Computed values

We ran optB88-vdW+U on CuZnO2 (space group P3m1) (+3.38% shear strain between [1-100] and [0001]) and found that its electronic DOS in a window of about ±0.4 eV centered on the Fermi energy is 0.626 states/eV per atom.
When aluminum niobate (space group P4̄m2) (P = 8 GPa) is calculated with optB88-vdW (remark: doubtful), the hole eff. mass (directional harmonic avg.) is 1.087 m₀.
We ran PBE on cobalt aluminide (space group C2/m) (under biaxial strain of +2% in the (010) plane, other dimensions fixed) and found that its average nearest-neighbour interatomic distance is 2.448 Å, its shortest Co nearest-neighbour distance is 2.426 Å and its longest center-to-vertex distance in the Co coordination polyhedron is 3.082 Å.
When Zn₃O₂Se (space group Imm2) is calculated with MACE-MPA-0 (machine-learned potential) (remark: without LO-TO splitting), the highest Γ-point phonon frequency is 425 cm-1.
We ran revPBE on Ga₄NiPdLa₂ (space group Amm2) (+0.5% uniaxial strain parallel to [010]) and found that its average volume per atom is 21.6 A^3/atom.
When Sc4InN5 (space group I4/m) is calculated with r2SCAN, the effective mass of electrons is 0.52 m₀.
When NiCoMoSi₃ (space group R3m) is calculated with PBEsol, the cell length a is 3.778 Å, the cell length c is 19.53 Å, the volumetric mass density is 6.146 g/cc, the average nearest-neighbour interatomic distance is 2.331 Å, the shortest Ni nearest-neighbour distance is 2.318 Å and the longest center-to-vertex distance in the Ni coordination polyhedron is 2.524 Å.
When Ni₂MgO₃ (space group Immm) is calculated with PBE+U, the average volume per atom is 9.4 A^3/atom.
When MoWTaTi (space group Cmm2) (under biaxial strain of +1.6% in the (010) plane, other dimensions fixed) is calculated with revTPSS, the electronic DOS in a window of about ±0.2 eV centered on the Fermi energy is 1.081 states/eV per atom.
We ran PBE on SnCo₂Au (space group P6̄m2) (ferromagnetically ordered) (remark: doubtful: it includes the strain energy of another functional's geometry) and found that its formation energy per atom is 0.35 eV/atom.
We ran PBEsol on RuMo (space group P4/mmm) and found that its volumetric mass density is 11.42 g/cc, its average nearest-neighbour interatomic distance is 2.721 Å, its cell length a is 2.737 Å, its cell length c is 3.825 Å and its mean distance d_avg of the 14 nearest atoms from the Mo site is 2.883 Å.
We ran LDA on SnPb₄Se₅ (space group I4/mmm) (under biaxial strain of +1.6% in the (001) plane, other dimensions fixed) and found that its strain energy per atom is 6.574 meV atom⁻¹ and its average in-plane stress (σxx + σyy)/2 (tensile > 0) is 2.272 GPa.
When ilmenite-type lithium niobate (ε_biax = -2.4% in the (0001) plane) is calculated with PBEsol (remark: without LO-TO splitting), the highest Γ-point phonon frequency is 795 cm-1. As measured, unstrained LiNbO3 (R-3) has a highest zone-centre phonon of 738 cm⁻¹ (powder, Raman scattering).
We ran r2SCAN on IrTi₃Si₄ (space group Pm) (-2.25% [100] uniaxial strain, lateral dimensions fixed) and found that its electronic DOS in a window of about ±0.2 eV centered on the Fermi energy is 0.533 states/eV per atom, its strain energy per atom is 7.320 meV atom⁻¹ and its uniaxial normal stress (compression negative) is -7.337 GPa.
When calomel (mercurous chloride) (under biaxial strain of +2% in the (100) plane, other dimensions fixed) is calculated with rev-vdW-DF2, the strain energy per atom is 3.595 meV atom⁻¹ and the average in-plane stress (σxx + σyy)/2 (tensile > 0) is 1.171 GPa.
When B3 beryllium sulfide is calculated with PET-OMAD-S+D3(BJ) (machine-learned potential), the average volume per atom is 13.8 A^3/atom.
We ran LDA on MoSSe (space group P6̄m2) (ε_biax = -1% in the (0001) plane) (remark: without LO-TO splitting) and found that its highest Γ-point phonon frequency is 469 cm-1. When MoSSe (P3m1) is measured, the highest zone-centre phonon is 442 cm⁻¹ (film, 1 layer, 10 K, Raman).
When ordered LuIn₀.₅Ga₀.₅O₃ (space group P6̄m2) is calculated with rSCAN, the calculated minimum direct band gap is 2.894 eV.
When IrCoRuSi₆ (space group I4mm) is calculated with PET-OMat-S (machine-learned potential), the bulk modulus B is 162 GPa.
We ran PBEsol on a 2D slab of W₃S₄Se₂ (biaxially strained in plane by +2.4%) (remark: doubtful) and found that its ionization energy is 5.24 eV.
When coccinite (mercuric iodide) is calculated with rVV10, the elastic tensor component C13 is 14.96 GPa, the elastic tensor component C33 is 20.00 GPa, the elastic tensor component C44 is 6.35 GPa and the VRH Poisson's ratio is 0.364. Measurements on it find a Poisson's ratio of 0.328 (tetragonal, 293 K, Hill average of single-crystal elastic constants, ultrasonic pulse).
We ran vdW-DF-C09 on Cu₂Ni₂Co (space group I4/mmm) (remark: doubtful: it includes the strain energy of another functional's geometry) and found that its formation energy per atom is 0.10 eV/atom.
We ran r2SCAN on defect chalcopyrite cadmium gallium selenide (ε_biax = -3% in the (001) plane) and found that its hole eff. mass (directional harmonic avg.) is 0.332 m₀, its strain energy per atom is 7.336 meV atom⁻¹ and its average in-plane stress (σxx + σyy)/2 (tensile > 0) is -1.480 GPa.
When ordered Ge₀.₅Sn₀.₅Ta₂C₂ (space group P3m1) is calculated with PBEsol, the average volume per atom is 15.6 A^3/atom.
We ran PBEsol on CuCoGe₂ (space group Pnnm) and found that its average volume per atom is 14.0 A^3/atom.
We ran PBEsol on 2H-silicon carbide (ε_biax = -1% in the (112̄0) plane) and found that its minimum optical phonon frequency ω_min at the Γ point (imaginary modes negative) is 250.1 cm-1.
We ran PW91 on ordered Cd₂Bi₃I₀.₅Cl₀.₅ (space group C2) (remark: doubtful: it includes the strain energy of another functional's geometry) and found that its formation energy per atom is -0.17 eV/atom.
We ran PET-OMAD-S (machine-learned potential) on Ta₆CN₂ (space group P312) (+1.2% uniaxial strain parallel to [0001]) and found that its average volume per atom is 13.3 A^3/atom.
When Ga₄InAlP₄As₂ (space group Cm) (ε_biax = +2% in the (100) plane) is calculated with PBEsol, the hole eff. mass (directional harmonic avg.) is 0.172 m₀, the strain energy per atom is 8.981 meV atom⁻¹ and the average in-plane stress (σxx + σyy)/2 (tensile > 0) is 3.201 GPa.
We ran PBEsol on SnPb₃STe₃ (space group P4/mmm) (ε_biax = -0.5% in the (001) plane) and found that its strain energy per atom is 0.707 meV atom⁻¹ and its average in-plane stress (σxx + σyy)/2 (tensile > 0) is -0.713 GPa.
When CsCl-type FeTi is calculated with PBEsol (remark: without LO-TO splitting), the highest Γ-point phonon frequency is 252 cm-1.
We ran GW (G₀W₀@PBE) on PtHfS₂Se₂ (space group P2/m) and found that its calculated minimum direct band gap is 1.316 eV.